- Sn5S (Pmma): r²SCAN+rVV10 net moment 0.00 μB per atom
- Al2Te3 (Imm2): r²SCAN+rVV10 density 4.55 g/cm³, energy above competing phases 8 meV/atom, cohesive energy 3.52 eV/atom [measured: Al2Te3 (hexagonal): density 4.5 g/cm³ (298 K); Al2Te3 (phase not stated): cohesive energy 3.36 eV per atom (heats of formation)]
- Co2AlRh3S8 (R3m): r²SCAN+rVV10 (remark: the magnetic order is undecided) net moment 0.00 μB per atom
- BaS2 (P6_3/mmc): HSE06+D3 theoretical band gap 3.11 eV [measured: BaS2 (C2/c): band gap 2.72 eV (nanostructure, diffuse reflectance)]
- PdPtSe2 (Pmmm), carriers: both: HSE least vertical distance from the holes' band to the next, near its edge, in HSE06 0.73 eV, contrast between the electrons' and the holes' directions in HSE06 2.2, mean mass of the heavier carrier in HSE06 0.68 mₑ
- Al3CrZr24N32 (P-3m1): r²SCAN, from the optical spectrum plasma energy of the free electrons 2.28 eV
- Cu2Sb-type MnAlGe (P4/nmm): r²SCAN bulk modulus 110 GPa
- Cu2HgSiTe2Se2 (C2): r²SCAN+rVV10 with independent particles and HSE06's gap, at long wavelengths long-wave birefringence by independent particles 0.032, long-wave refractive index by independent particles 3.25
- Y3NiRh2(101) surface (Pnma), spin polarisation off: r²SCAN work function 2.70 eV
- KAuAl2Te3Se (I4_1/acd): r²SCAN shear modulus 10 GPa, Young's modulus 27 GPa
- BaZnO2 (P3_121): r²SCAN theoretical band gap 2.86 eV
- CsTl3Sn4S6 (R3): DD-r²SCANH with spin-orbit coupling theoretical band gap 1.84 eV
- Na2BeSe2 (P-4m2): r²SCAN net moment 0.00 μB per atom
- RuSi7 (R-3), wavelength: 193: HSE refractive index at 193 nm on HSE06's bands 1.46, birefringence at 193 nm on HSE06's bands 0.063
- Zr6RuAl2 (P-62m): r²SCAN net moment 0.00 μB per atom
- Ti2AlC (R-3m): r²SCAN volume 13.9 Å³ per atom